Crystal  Symmetry  System  lab value  Theory  Remark  Result
ordered In0.6Ga0.4As0.2Sb0.8  R3m, no. 160  -  -  PET-MAD-S 1.6 (machine-learned potential)  -  shear modulus (Hill average) 24.44 GPa; Young's modulus (Hill average) 62.38 GPa; elastic constant C11 82.73 GPa; elastic constant C12 29.19 GPa; elastic constant C13 25.40 GPa; elastic constant C33 92.79 GPa
ordered PbCdS1.5Te0.5  Pm, no. 6  +4.5% strain along [010], no Poisson relaxation  -  HISS  -  calculated band gap 1.9 eV
Hg2CdS3  I-4m2, no. 119  -  -  Stillinger-Weber (force field)  -  shear modulus (Hill average) 29.42 GPa; Young's modulus (Hill average) 76.85 GPa; elastic constant C11 108.2 GPa; elastic constant C12 38.18 GPa; elastic constant C13 50.85 GPa; elastic constant C33 97.46 GPa
InCu2BaS4  I-42m, no. 121  -  -  MS-PBEl  doubtful: it includes the strain energy of another functional's geometry  formation energy -0.7 eV/atom
Mg4Au  I4/mmm, no. 139  -  -  r²SCAN  without LO-TO splitting  highest zone-center phonon frequency 293 cm-1
YPdCd4  F-43m  -  -  PET-MAD-S 1.6 (machine-learned potential)  -  formation energy -0.2 eV/atom
Ga2NiRh3  Cmmm, no. 65  -  -  PBEsol  -  density of states within about 0.2 eV of the Fermi level 0.884 states/eV per atom; spin polarisation near the Fermi level -27.31 %; shear modulus (Hill average) 66.35 GPa; Young's modulus (Hill average) 181.2 GPa; largest spin moment on one atom 0.505 μB; Poisson's ratio (Hill average) 0.365
MgSr4Se5  R-3m, no. 166  at the lattice parameters of Ca4MgSe5  -  mTASK  -  calculated band gap 3.5 eV
In2AuTi  P4/mmm, no. 123  -3.6% strain applied along the [001] axis  -  HSE12s+SOC  -  lowest optical phonon at the zone centre (negative if imaginary) 54.85 cm⁻¹
ZnYPS  R-3m, no. 166  -  -  r2SCAN+rVV10  -  calculated band gap 1.3 eV
Mn2YSiP  I4mm, no. 107  -  -  r²SCAN  -  net magnetic moment 0.8 μB/atom
IrPb2O3  Immm, no. 71  -  -  HSEsol  -  lowest optical phonon at the zone centre (negative if imaginary) -127.8 cm⁻¹
Zn2Cu2LaB  P4/mmm, no. 123  -  -  MACE-MPA-0 (machine-learned potential)  -  elastic constant C44 40.72 GPa; Poisson's ratio (Hill average) 0.307; longitudinal speed of sound in a polycrystal 4.298 km/s; transverse speed of sound in a polycrystal 2.269 km/s; elastic Debye temperature 298.8 K
Cd3SnSe4  Pm-3m  -  -  LDA  -  density of states within about 0.4 eV of the Fermi level 0.170 states/eV per atom; shear modulus (Hill average) 33.10 GPa; Young's modulus (Hill average) 86.56 GPa; highest zone-centre vibration of the computed cell 159.1 cm⁻¹; energy of mixing from CdSe and SnSe in the Fm-3m structure -8.844 meV/atom; Poisson's ratio (Hill average) 0.307
Au2LiSbS4  I-4, no. 82  -  -  r²SCAN  -  density 5.904 g/cm³; mean distance to the nearest neighbour 2.428 Å; lattice constant a 5.669 Å; lattice constant c 11.39 Å
ordered NaAlS0.5Se1.5  C2, no. 5  -  -  PET-OMAD-S (machine-learned potential)  without LO-TO splitting  highest zone-center phonon frequency 422 cm-1
ordered Sn0.25Si0.75O2  P-4, no. 81  -  -  HSE06  -  volume 17 Å³/atom
TlK2AsCl6  R3, no. 146  (11-20) biaxial strain, ε = +0.8%  -  r²SCAN  -  energy relative to the unstrained cell 0.242 meV/atom; mean in-plane stress, positive in tension 0.153 GPa
ordered Ba2Sn0.5Si0.5O4  Pm, no. 6  -  -  r²SCAN  without LO-TO splitting  highest zone-center phonon frequency 879 cm-1
SnKAs  P3m1, no. 156  -  SnKAs (P63mc): band gap = 0.65 eV (powder, diffuse reflectance)  vdW-DF  -  calculated band gap 0.3 eV
Hf3S3Se2Te  P3m1, no. 156  (0001) biaxial strain, ε = +2.25%  -  rVV10  -  volume 26 Å³/atom
Ta2La4Na2S11O  P1, no. 1  -  -  PBEsol  -  static dielectric constant 28
PbSn  P4/mmm, no. 123  -  -  LAK  -  density of states within about 0.4 eV of the Fermi level 0.497 states/eV per atom; shear modulus (Hill average) 8.33 GPa; Young's modulus (Hill average) 23.12 GPa; Poisson's ratio (Hill average) 0.388; longitudinal speed of sound in a polycrystal 2.340 km/s; transverse speed of sound in a polycrystal 1.001 km/s
Ni2CoGe3  P4/mmm, no. 123  -  -  LDA  -  density of states within about 0.2 eV of the Fermi level 0.684 states/eV per atom; spin polarisation near the Fermi level -18.90 %; largest spin moment on one atom 0.300 μB
Co2LuGe2  I4/mmm, no. 139  +1.5% strain applied along the [001] axis  -  LDA  -  density of states within about 0.2 eV of the Fermi level 0.549 states/eV per atom; energy relative to the unstrained cell 1.333 meV/atom; uniaxial stress, positive in tension 2.386 GPa
RbCsHCl  R3m, no. 160  +1.6% biaxial strain in (0001), no Poisson relaxation  -  WC  -  energy relative to the unstrained cell 0.828 meV/atom; mean in-plane stress, positive in tension 0.397 GPa
ZrSc2Zn2  I4/mmm, no. 139  -  -  LDA  -  density of states within about 0.2 eV of the Fermi level 0.963 states/eV per atom
WLuMgCaO6  Cm, no. 8  -  -  r2SCAN+D3(BJ)  -  formation energy -2.9 eV/atom
LaZnAsO  R-3m  -  LaZnAsO (tetragonal ZrCuSiAs-type, P4/nmm): band gap = 1.5 eV (quoted from earlier work)  CAM-B3LYP  -  calculated smallest direct gap 4.142 eV
CdAu2GeTe4  I-4, no. 82  -  -  GAM  -  density of states within about 0.4 eV of the Fermi level 0.233 states/eV per atom
La2CuNi2  Immm  -  -  HSE06  -  volume 20 Å³/atom
NbN  I41md, no. 109  (001) biaxial strain, ε = +1.2%  unstrained NbN (Fm-3m): volume = 10.52 Å³/atom (diffraction)  PBEsol  -  volume 11 Å³/atom